Calculated properties

Within RPA, on RPBE's structures, PdTeSe (0001) (P3m1) is found to have a ΔE_ads of OH at the RPA level of 1.02 eV, a ΔE_O* (RPA) of 1.93 eV and a RPA relative adsorption energy E_ad(O) − E_ad(OH) of 0.91 eV.

Within r2SCAN, Sc4AlN2Cl (P63/mmc) is found to have a density of 3.60 g cm⁻³, an energy above the convex hull of competing phases of 154 meV per atom, a cohesive energy of the solid of 5.36 eV per atom and a DOS(E_F) of 0.41 per eV per atom.

NaRhSi (P4/nmm) was studied in r²SCAN+rVV10, where its average volume per atom equals 19 Å³ per atom.

Within r2SCAN, LiMnIrSb (F-43m) (elements: metals) is found to have an energy cost of the most favourable interchange of two atoms of different species of 0.82 eV.

Within r2SCAN, B4AsP3 (I-42m) is found to have a net magnetic moment μ of 0.0 μB/atom.

Within r2SCAN, Mg6FeRh3B20 (21-2) (Pm) is found to have a surface energy σ of 1.7 J/m^2.

Within r2SCAN, FeSi15H14 (P1) is found to have an average volume per atom of 15 Å³ per atom.

NaSi10As4 (C2/m) was studied in r2SCAN, where its formation enthalpy equals -0.1 eV per atom.

The (10-11) surface of IrB2 (P63/mmc) (slab: large) was studied in r2SCAN, where its H adsorption energy (r2SCAN) equals -0.49 eV, its S adsorption energy (r2SCAN) equals -0.81 eV and its E_ads(H) − E_ads(S) (r2SCAN) equals 0.32 eV.

Within r2SCAN, Yb2Si5N8 (Cc) is found to have a density of 5.52 g cm⁻³, an energy above the convex hull of competing phases of 1 meV per atom and a cohesive energy of the solid of 5.76 eV per atom.

Within r²SCAN+rVV10, orthorhombic OsB2 is found to have a net magnetic moment μ of 0.0 μB/atom.

Li4Sr2CaSi2N6 (Cm) was studied in an estimate of Ce³⁺'s light (PBEsol ΔSCF and a learned potential's force constants, scaled to measurement), where its estimated photon energy of 5d → 4f emission from trivalent cerium equals 1.35 eV.

Within r2SCAN, CaSb2O6 (10-12) (P63/mcm) is found to have a surface energy σ of 1.1 J/m^2.

Within r²SCAN+rVV10, SrB2O4 (Pbcn) is found to have a bulk elastic modulus of 79 GPa.

Within r2SCAN, ordered Rb0.4K0.6ReO4 (I-4) is found to have a net magnetic moment μ of 0.0 μB/atom.

Within r2SCAN, Mn2Cu (C2/m) is found to have a density of 7.18 g cm⁻³, an energy above the convex hull of competing phases of 168 meV per atom, a cohesive energy of the solid of 3.40 eV per atom and a DOS(E_F) of 0.57 per eV per atom.

Within r2SCAN, MgCuGaSn3As6 (P21) is found to have a density of 5.14 g cm⁻³, an energy above the convex hull of competing phases of 104 meV per atom, a cohesive energy of the solid of 3.11 eV per atom and a DOS(E_F) of 0.14 per eV per atom.

CuZr3S6 (P31m) (element: Cu, temperature: 600, vacancies: 0) was studied in PET-MAD corrected by r²SCAN, by classical dynamics, where its log₁₀ D*_Cu (600 K, perfect crystal, value or upper limit) equals -5.19 log₁₀ of cm²/s.

MoSn16Ge15Si31As (P1) was studied in r2SCAN, where its bulk elastic modulus equals 72 GPa.

YHf2Ir2 (I4/mmm) was studied in r2SCAN, where its rigidity modulus equals 35 GPa and its Young modulus equals 98 GPa.

Within r2SCAN, Cs2Cu2ThS4 (110) (Pnnm) is found to have a surface energy σ of 0.2 J/m^2.

BiIn2AsS2 (P3m1) was studied in rev-vdW-DF2, where its average volume per atom equals 28 Å³ per atom.

V3Ni13Cu2 (Cmmm) was studied in r2SCAN (remark: the magnetic order is undecided), where its net magnetic moment μ equals 0.1 μB/atom.

Within G₀W₀@r²SCAN (with r²SCAN's spin-orbit coupling added), Be2SnGe2As2Te (P-4m2) is found to have a computed lowest direct G₀W₀ quasiparticle gap including SOC of 0.53 eV and a computed E_g,dir − E_g (G0W0+SOC) of 0.00 eV.

NiAgAl (P4mm) was studied in r2SCAN, where its bulk elastic modulus equals 139 GPa.

Within HSE06, Cs2Ca2BiSb (P4mm) is found to have a computed E_g^dir of 2.08 eV and a computed band gap including spin-orbit coupling of 1.58 eV.

AgAuAl2O4 (P2/m) was studied in r2SCAN, where its density equals 7.93 g cm⁻³, its energy above the convex hull of competing phases equals -8 meV per atom and its cohesive energy of the solid equals 5.26 eV per atom.

GaAlS3 (Cc) was studied in r²SCAN+rVV10, where its formation enthalpy equals -1.0 eV per atom.

Rb2Os2O9 (C2/m) was studied in r2SCAN, where its computed band gap equals 1.6 eV.

Cd2AlTaO6 (R-3) was studied in r2SCAN, where its net magnetic moment μ equals 0.0 μB/atom.

Within HSEsol, Mg7Cd8Zn16SnTe32 (Cm) is found to have a formation enthalpy of -0.6 eV per atom.

Neutral V_S in CoMnS2 (I-42d) (sulfur-rich environment) was studied in r2SCAN, where its formation enthalpy equals 4.5 eV.